Computed values

According to r²SCAN, ordered Hf1.5Ti0.5Ge (P42/mmc) has a mean atomic volume of 18.5 Å^3/atom. According to r²SCAN+rVV10, Fr2ZrAs2 (Pn-3m) has a net magnetic moment μ of 0.00 μB per atom. At the PBE level, Li2CuO5 (Amm2) shows a mean atomic volume of 10.0 Å^3/atom. According to r²SCAN+rVV10, Ac3TlK2Se6 (P-3m1) has a density of 5.87 g/cm3, an energy relative to competing phases of 12 meV/atom and a crystal binding energy relative to isolated atoms of 4.60 eV atom⁻¹. According to r²SCAN, potassium hexafluorotantalate (Cmme) has a net magnetic moment μ of 0.00 μB per atom. According to PBE0, RbSiF5 (Pna21) has a calculated band gap of 10.18 eV. At the r²SCAN level, Be16Sc6Si7 (Fm-3m) shows a net magnetic moment μ of 0.00 μB per atom. According to PBE+D3, phosphorus oxyfluoride (P-3m1) has an E_form of -2.45 eV atom⁻¹. At the PBE level, Pt2Gd (Fd-3m) shows an E_form of -1.09 eV atom⁻¹. In experiments on it, the formation enthalpy is -299.9 kJ/mol (powder, direct synthesis calorimetry). According to r²SCAN+rVV10, YbCs2Cl4 (I4/mmm) has a density of 3.97 g/cm3, an energy relative to competing phases of 5 meV/atom and a crystal binding energy relative to isolated atoms of 3.82 eV atom⁻¹. At the vdW-DF3-opt2 level, SnRb2Br5Cl (Cm) shows a net magnetic moment μ of 0.00 μB per atom. At the HSEsol level, Au3KCs2P2 (R-3m) shows a mean atomic volume of 30.6 Å^3/atom. According to r²SCAN, ordered TlW1.5Mo1.5Te3 (P-6) has an elastic shear modulus of 21 GPa and a tensile modulus of 53 GPa. At the r²SCAN+rVV10 level, rubidium tetrachlorocuprate (I4/mmm) shows an E_form of -1.68 eV atom⁻¹. According to r²SCAN+rVV10, Pb3O2(SO4) (Cmcm) has a mean atomic volume of 17.5 Å^3/atom. Experimentally, Pb3O2(SO4) (P21/m) has a volume of 16.23 Å³/atom (diffraction). According to r²SCAN+rVV10, TlHgSbTe3 (Cmc21) has a net magnetic moment μ of 0.00 μB per atom. According to G0W0 from r²SCAN, before the exciton, cristobalite-type BPO4 (I-4) has a calculated G₀W₀ quasiparticle gap (excitonic effects neglected) of 11.27 eV. At the r²SCAN level, TiRa2O4 (C2/m) shows a density of 7.05 g/cm3, an energy relative to competing phases of 21 meV/atom and a crystal binding energy relative to isolated atoms of 5.88 eV atom⁻¹. According to HSE06, BiSrO2Cl (Cmcm) has a mean atomic volume of 20.2 Å^3/atom. At the r²SCAN level, Sc8Ru5Si3 (Pm-3m) shows a calculated band gap of 0.00 eV. According to PBE, LaMnCuGe2 (I-4m2) has a density of 7.06 g/cm3, an energy relative to competing phases of 29 meV/atom, a crystal binding energy relative to isolated atoms of 4.31 eV atom⁻¹ and an electronic density of states at the Fermi level N(E_F) of 0.58 per eV per atom. According to HSE06, Tc2TiO6 (P-31m) has a calculated band gap of 2.38 eV. According to PBE, USi (Imma) has a density of 12.18 g/cm3, an energy relative to competing phases of -72 meV/atom, a crystal binding energy relative to isolated atoms of 5.80 eV atom⁻¹ and an electronic density of states at the Fermi level N(E_F) of 1.43 per eV per atom. Experimentally, USi (phase not stated) has a density of 10.4 g/cm³ (X-ray). According to r²SCAN, PbAg2SiS4 (I-42m) has an E_form of -0.53 eV atom⁻¹. At the PBE level, chalcopyrite lithium indium telluride shows a mean atomic volume of 34.1 Å^3/atom. At the r²SCAN level, CsAsTeO6 (Imma) shows a calculated minimum direct band gap of 1.21 eV. At the r²SCAN level, BeNiHf (Cmcm) shows a net magnetic moment μ of 0.00 μB per atom. At the r²SCAN+U+rVV10 level, TlFeCl6 (R-3) shows a largest site-resolved magnetic moment of 4.04 μ_B, a μ_0M of 0.00 T and an energetic preference for ferromagnetism over the lowest-lying alternative ordering of -9 meV per magnetic atom. According to a learned potential, in random cells that it relaxed and DFT didn't, Cs2HgMnCl6 (Fm-3m) (pair: Hg Mn) has an ordering energy from a machine-learned potential of -6 meV/atom. According to r²SCAN+U, NiPtO4H2 (Fdd2) has a net magnetic moment μ of 0.00 μB per atom. According to PBE0 with 10% exact exchange, YLa3Te6 (R-3c) (share: 10) has a PBE0 band gap with 10% exact exchange of 1.36 eV. At the r²SCAN+U level, Cr2Mn6O9 (R-3) shows a density of 5.20 g/cm3 and an energy relative to competing phases of 82 meV/atom.